Calculated properties

DFT-PBEsol gives Al₇P₂As₂Sb₃ in R3m, #160 a lowest zone-center optical phonon frequency (negative if imaginary) of 33.31 cm⁻¹.
PET-OMat-S (machine-learned potential) predicts that CuAu2InSb2 in P-4m2 has a volume of 23.5 A^3/atom.
PET-OMat-S (machine-learned potential) predicts that Mo₄CuPt₃ in Amm2, #38 has a bulk modulus K of 246 GPa.
MACE-MPA-0 (machine-learned potential) gives RuCd₂ in P4/mmm, #123 a lowest zone-center optical phonon frequency (negative if imaginary) of 73.37 cm⁻¹.
BLYP predicts that AuSnSb in P2₁3, #198 (remark: doubtful: it includes the strain energy of another functional's geometry) has a formation energy per atom of -0.01 eV atom⁻¹.
rev-vdW-DF2 predicts that La₂CuAl₃ in Cm, #8 has a N(E) within ~0.2 eV of EF of 0.560 states/eV per atom.
HSE12s predicts that ScCuIn in F-43m (remark: without LO-TO splitting) has a highest-frequency Γ mode without LO–TO splitting of 212 cm⁻¹.
r²SCAN+rVV10 gives BaBi₂Se₄ in R3̄m, #166 (with the lattice vectors of BaBi₂S₄) (remark: without LO-TO splitting) a highest-frequency Γ mode without LO–TO splitting of 198 cm⁻¹.
Experimentally, unstrained LaCuO2 (3-layer polytype, R-3m) has a highest zone-centre phonon of 652 cm⁻¹ (powder, Raman). DFT-HSE06 predicts that delafossite LaCuO2 in R-3m (+1.2% biaxial strain in the (0001) plane) (remark: without LO-TO splitting) has a highest-frequency Γ mode without LO–TO splitting of 641 cm⁻¹.
BEEF-vdW predicts that ordered In₀.₇₅Al₀.₂₅As₀.₅Sb₀.₅ in Cmm2, #35 has a bulk modulus K of 42 GPa.
DFT-HSE06 predicts that Mg2Cd3S5 in R-3m has a volume of 19.2 A^3/atom.
HISS predicts that ZrNi2Si2 in Fmmm has a calculated E_gap of 0.00 eV.
DFT-r2SCAN predicts that Nb3Ru in Fm-3m (at 5 GPa) has a N(E) within ~0.2 eV of EF of 0.539 states/eV per atom and a mean magnitude of the group velocity on the Fermi surface of 5.630 10⁵ m/s.
PET-OMat-S (machine-learned potential) predicts that TaNbCN in Pmma, #51 has a volume of 11.0 A^3/atom.
HSE06+BSE predicts that MgCN₂ in R3̄m, #166 has a binding energy of the lowest zero-momentum exciton of 1.428 eV and a BSE refractive index at 589 nm of 1.922.
DFT-PBEsol gives ordered AgGaSe₀.₅S₀.₅Te in C2, #5 a volume of 25.8 A^3/atom.
DFT-r2SCAN predicts that NbCuNi₆ in Cmmm, #65 has a volume of 11.4 A^3/atom.
r²SCAN-L gives Ti3ZnB4 in Pmmm (remark: doubtful: it includes the strain energy of another functional's geometry) a formation energy per atom of -0.83 eV atom⁻¹.
DFT-PBEsol gives ordered LiIn₀.₅Al₀.₅Te₂ in I4̄, #82 a low-frequency dielectric constant of 9.3.
DFT-HSE06 predicts that Nb₃V₃Al₂ in I4mm, #107 has a bulk modulus K of 166 GPa.
In the lab, PbSnO3 (Fd-3m) at ambient pressure shows a band gap of 2.8 eV (powder, UV-vis diffuse reflectance). DFT-HSE06 predicts that PbSnO3 in R-3 (at 3 GPa) has a calculated E_gap of 3.87 eV.
DFT-r2SCAN gives HfPd₂Zn in P6₃/mmc, #194 a volume of 16.7 A^3/atom.
BEEF-vdW predicts that B₄P₃Sb in P3m1, #156 (uniaxial strain ε = +1% along [11̄00]) (remark: doubtful: the gap is so narrow that the bands may be crossed or inverted) has a calculated E_gap of 0.02 eV.
r²SCAN+D3(BJ) gives NbTeSe₄ in C2/c, #15 a volume of 25.1 A^3/atom.
DFT-PBEsol gives ordered Mg₀.₅Hg₀.₅S in R3̄m, #166 a mh* (harmonic average over directions) of 0.965 m0, an elastic stiffness constant C11 of 54.40 GPa, an elastic stiffness constant C12 of 27.01 GPa, an elastic stiffness constant C13 of 33.40 GPa and an elastic stiffness constant C33 of 197.0 GPa.
HISS gives Sn₃CdSSe₃ in R3m, #160 a volume of 26.6 A^3/atom.
Experiment gives SrSiO3 (C2/c) a formation enthalpy of -1633.9 kJ/mol (298 K). DFT-HSE06 predicts that cubic perovskite SrSiO₃ has a formation energy per atom of -2.82 eV atom⁻¹.
SevenNet-0 (machine-learned potential) gives Mg6CuGa in I4/mmm a Voigt–Reuss–Hill shear modulus of 11.16 GPa, a Young's modulus (Voigt–Reuss–Hill average) of 31.01 GPa, an elastic stiffness constant C11 of 66.41 GPa, an elastic stiffness constant C12 of 29.64 GPa, an elastic stiffness constant C13 of 43.42 GPa and an elastic stiffness constant C33 of 52.89 GPa.
r²SCAN+D3(BJ) gives LaPtI in P3̄m1, #164 an a-axis length of 4.389 angstrom, a lattice parameter c of 11.66 angstrom, a volumetric mass density of 7.866 g/cm^3, an avg. NN distance rNN of 2.993 angstrom and a mean separation ⟨d⟩ between iodine and its 3 closest neighbors of 3.325 angstrom.
DFT-PBEsol predicts that TiTaMo₄ in Cmmm, #65 has a volume of 15.7 A^3/atom.
DFT-r2SCAN predicts that PtNi₃O₆ in R3, #146 (biaxial ε∥ = +2%, (0001) plane) has an εzz (z normal to the (0001) plane) of -2.106 %.
DFT-r2SCAN predicts that MgRuGa in Pmmm has a volume of 18.1 A^3/atom.